Q: What does r2SCAN+U give for NaFePtO$_{4}$ [P2$_{1}$/c]?
A: The compression modulus is 157 GPa.

Task: estimate the DFT-PBEsol result for HfOs$_{2}$Ir$_{2}$Ga$_{3}$ [R3m].
Answer: compression modulus 249 GPa

Q: What does DFT (r2SCAN) give for ordered Zr$_{0.25}$Ti$_{0.75}$ [P6/mmm]?
A: The compression modulus is 99 GPa.

Task: estimate the DFT (r2SCAN) result for Ag$_{2}$Au$_{4}$Bi [Cmcm].
Answer: compression modulus 95 GPa

Task: estimate the DFT (r2SCAN) result for Mo$_{2}$N [I4$_{1}$/amd].
Answer: compression modulus 320 GPa
Measurements on Mo2N (phase not stated) find a bulk modulus of 301 GPa.

Q: What does DFT (r2SCAN) give for OsB [P-6m2]?
A: The compression modulus is 374 GPa.
When it is measured, the bulk modulus is 431 GPa (powder).

Q: What does r2SCAN+rVV10 give for Cd$_{2}$ZnBe$_{7}$Te$_{10}$ [P1]?
A: The compression modulus is 56 GPa.

Task: estimate the DFT (r2SCAN) result for ordered Sr$_{0.25}$Ca$_{0.75}$Al$_{4}$O$_{7}$ [P2].
Answer: compression modulus 120 GPa

Task: estimate the r2SCAN+rVV10 result for ZnSb$_{2}$ [Pna2$_{1}$].
Answer: compression modulus 47 GPa

Task: estimate the DFT (r2SCAN) result for HfSn$_{3}$O$_{8}$ [Cmmm].
Answer: compression modulus 212 GPa

Q: What does DFT (r2SCAN) give for Zr$_{4}$O$_{5}$N$_{2}$ [C2/c]?
A: The compression modulus is 223 GPa.

Task: estimate the DFT (r2SCAN) result for Cu$_{3}$ZnS$_{4}$ [P$\bar{4}$3m].
Answer: compression modulus 88 GPa